DFT results

r²SCAN+rVV10 predicts that monoclinic Mg2CdSe3 (C2/m, monoclinic) has a volume of 21.1 Å³ per atom.

r2SCAN gives triclinic La7Ga16TaO36 (P1, triclinic) a volume of 12.8 Å³ per atom.

r²SCAN+rVV10 gives monoclinic CaZn2Te3 (Cc, monoclinic) a volume of 32.5 Å³ per atom.

r2SCAN gives Tb2MgPt2 (P4/mbm) a volume of 22.1 Å³ per atom.

r2SCAN predicts that anti-Th3P4-type Y4Sb3 (NM calculation) has a volume of 27.8 Å³ per atom. Experimentally, Y4Sb3 (I-43d) has a volume of 26.47 Å³/atom (diffraction).

r²SCAN+rVV10 predicts that tetragonal La16CoCu15Sb32 (I-42m, tetragonal) has a volume of 24.8 Å³ per atom.

r2SCAN gives Mn5FeCo6 (Cmmm) a volume of 11.5 Å³ per atom.

r2SCAN predicts that Sc2Zr3N4 (P-3m1) has a volume of 13.1 Å³ per atom.